DFT results

In2GaAl2P5 in Cm | GFN1-xTB (tight binding) | elastic Debye temperature 351.9 K
PtSn4 intermetallic in #68, biaxially strained by +2% in the (001) plane | DFT-PBEsol | lattice constant a 6.554 Å | lattice constant b 11.59 Å | lattice constant c 6.325 Å | density 9.261 g/cm³ | mean distance to the nearest neighbour 2.795 Å | shortest distance from Sn to its first shell of neighbours 2.795 Å; vs experiment: PtSn4 (orthorhombic PtSn4, Ccce): a = 6.418, b = 11.366, c = 6.384 Å (Ccce setting, diffraction refinement, on the paper's own axes)
silver plumbite in #15, biaxially strained by +1.5% in the (001) plane | vdW-DF-cx | mean electron mass 0.42 m_e
Y2ZrN2S2 in P-6m2 | vdW-DF-cx | hole mass (harmonic mean over directions) 0.234 m_e
CsHgMoS4 in F-43m | PET-OMat-S (machine-learned potential) | lowest optical phonon at the zone centre (negative if imaginary) -88.16 cm⁻¹
BaMnPb2 intermetallic in #139 | PET-OMat-S (machine-learned potential) | volume 34 Å³/atom
yttrium scandium aluminum nitride (YSc3Al2N6) in #156, P3m1 atomic arrangement with 25% mixed pairs | DFT-r2SCAN | density 4.593 g/cm³ | mean distance to the nearest neighbour 2.193 Å | lattice constant a 3.141 Å | lattice constant c 30.61 Å
CABB double perovskite | DFT-PBEsol | mean electron mass 0.28 m_e